MgCoRh₂ (space group Fm3̄m) was studied in r2SCAN, where its maximum local moment m_max equals 2.44 μ_B, its spontaneous magnetization equals 0.81 T, its modulus of the electron spin polarization P(EF) equals 81 % and its energy by which FM order is favored over the best competing order equals 60 meV per magnetic atom. Within r2SCAN, HfRh3B (space group Pm-3m) is found to have an enthalpy of formation of -0.82 eV/atom. Rb₂CuInBr₆ (space group Fm3̄m) was studied in HSEsol, where its atomic volume equals 29.8 Å^3/atom. CoRuSb₄ (space group C2/m) was studied in r2SCAN, where its density equals 8.62 g/cm3, its formation energy with respect to competing phases equals 26 meV per atom and its E_coh equals 3.71 eV/atom. Rb₄V₂O₇ (space group C2/m) was studied in r2SCAN+rVV10, where its net spin moment equals 0.00 μB per atom. NaTl₂O₂F₃ (space group R3̄m) was studied in r2SCAN+rVV10, where its enthalpy of formation equals -1.68 eV/atom. manganese monoarsenide (space group P4/nmm) was studied in r2SCAN, where its maximum local moment m_max equals 3.63 μ_B, its spontaneous magnetization equals 0.00 T, its modulus of the electron spin polarization P(EF) equals 0.0 % and its energy by which FM order is favored over the best competing order equals -98.9 meV per magnetic atom. Measurements on MnAs (P63/mmc) find an ordered moment of 3.3 μB (for Mn, at 4 K, by neutron diffraction) and a saturation magnetisation of 1.09 T (extrapolated to 0 K). Cs₂Mn₃Te₄ (space group Ibam) was studied in r2SCAN+rVV10, where its enthalpy of formation equals -0.95 eV/atom. Within r2SCAN, Eu-124 (Ba₂EuCu₄O₈) is found to have a density of 6.59 g/cm3, a formation energy with respect to competing phases of -16 meV per atom, an E_coh of 4.76 eV/atom and a N(EF) of 0.14 per eV per atom. Within HSE06, TlSrBr₃ (space group Cmcm) is found to have a theoretical direct band gap of 4.69 eV. TlSmS2 (space group R-3m) was studied in HSE06 (remark: 4f levels left out), where its theoretical VBM–CBM gap equals 2.15 eV. Mg₂Cd₂TeS₃ (space group P4̄m2) was studied in r2SCAN+rVV10, where its net spin moment equals 0.00 μB per atom.